Formula & Space group & System & Theory & Remark & Result & experiment \\
\hline
hexagonal perovskite Ba5Nb4O15 & - & r2SCAN-optimized structure & B3LYP & - & calculated E_gap 4.51 eV & band gap = 3.85 eV (layered perovskite) \\
alpha-manganese arsenide & - & - & LAK & - & cell parameter a 3.834 Å; lattice parameter c 5.888 Å & a = 3.71, c = 5.69 Å (NiAs type) \\
TlCr5Se8 & C2/m, no. 12 & - & revPBE+D3 & D3 may have made this false & cell parameter a 18.302 Å; length of lattice vector b 3.652 Å; lattice parameter c 9.044 Å; β angle 103.92 deg & a = 18.699, b = 3.594, c = 8.942 Å (diffraction, on the paper's own axes) \\
FeSb2O4 & P42/mbc & - & B3LYP & - & calculated E_gap 2.51 eV & - \\
cubic yttria & Ia-3, no. 206 & - & r2SCAN+rVV10 & - & cohesive energy 7.37 eV atom⁻¹ & cohesive energy = 6.92 eV per atom \\
CsH2PO4 & P21/m & - & r2SCAN0 & - & elastic stiffness coefficient c33 37.2 GPa; elastic stiffness coefficient c44 11.0 GPa; elastic stiffness coefficient c66 8.8 GPa & - \\
cubic perovskite potassium nickel trifluoride & - & - & r2SCAN+D3 & - & volume 12.6 A^3/atom & - \\
iron phosphorus trisulfide & C2/m, no. 12 & - & HSEsol & - & formation energy from the elements -0.55 eV atom⁻¹ & - \\